## Cu2O [Pn-3m]
GW (G0W0@LDA) results
calculated minimum vertical band gap: 1.384 eV
experiment: band gap 2.0 eV (bulk)

## hexagonal La2O3 [P-3m1], at 6 GPa
DFT (LDA) results
calculated minimum vertical band gap: 3.787 eV
experiment: La2O3 (C-form, Ia-3): optical gap 5.6 eV (film, onset of strong absorption, UV absorption edge)

## calcite CaCO3 [R-3c]
DFT (PBE) results
calculated minimum vertical band gap: 5.188 eV

## wurtzite BN, +1% equibiaxial strain in (10-10)
HSE06@PBE results
calculated minimum vertical band gap: 9.901 eV
experiment: BN (hexagonal (layered), P63/mmc): smallest direct gap 6.42 eV (film, 300 K, photocurrent excitation spectroscopy)

## LiTlSe2 [I-42d]
DFT (PBEsol) results
calculated minimum vertical band gap: 0.847 eV

## indium aluminum nitride InAlN2 [R3m], -1.5% equibiaxial strain in (0001)
DFT (PBEsol) results
calculated minimum vertical band gap: 0.789 eV
experiment: Al0.5In0.5N (alloy, wurtzite, P63mc): optical gap 2.56 eV (film, sputtered on sapphire, degenerate n-type 10^20-10^21 cm-3, Burstein-Moss shifted)

## scandium indium nitride ScInN2 [P4/mmm], shear strain of +2.4% between the [001] and [110] directions
DFT (r2SCAN) results
calculated minimum vertical band gap: 1.245 eV

## Zn2SSe [P-6m2]
rSCAN results
calculated minimum vertical band gap: 1.474 eV

## zinc blende ZnO, +1% equibiaxial strain in (001)
DFT (r2SCAN) results
calculated minimum vertical band gap: 1.070 eV
experiment: unstrained ZnO (zinc blende, F-43m): band gap 3.27 eV

## marcasite-type RuAs2 [Pnnm]
DFT (r2SCAN) results
calculated minimum vertical band gap: 0.938 eV

## marcasite-type OsP2 [Pnnm]
DFT (LDA) results
calculated minimum vertical band gap: 1.095 eV

## zinc blende CdS, +2.4% equibiaxial strain in (001)
hybrid DFT (HSE06) results
calculated minimum vertical band gap: 1.712 eV
experiment: unstrained CdS (sphalerite, F-43m): band gap 2.42 eV (298 K)

## In2AlN3 [P3m1], on the lattice of Ga2AlN3
PBE+D3 results
calculated minimum vertical band gap: 0.885 eV

## lanthanum scandium oxide LaScO3 [P-6m2], 1.5 GPa
rev-vdW-DF2 results
calculated minimum vertical band gap: 1.906 eV
experiment: LaScO3 (Pnma) at ambient pressure: band gap 6.0 eV (onset of optical conductivity)

## zinc blende BeS, under uniaxial strain of +1% in the [110] direction, other dimensions fixed
HSE06@PBE results
calculated minimum vertical band gap: 6.762 eV

## antifluorite Mg2Si, under uniaxial strain of +2.4% in the [111] direction, other dimensions fixed
HSE03 results
calculated minimum vertical band gap: 2.143 eV
experiment: unstrained Mg2Si (antifluorite, Fm-3m): smallest direct gap 2.27 eV (E0 transition at k = 0, tentative assignment, electroreflectance)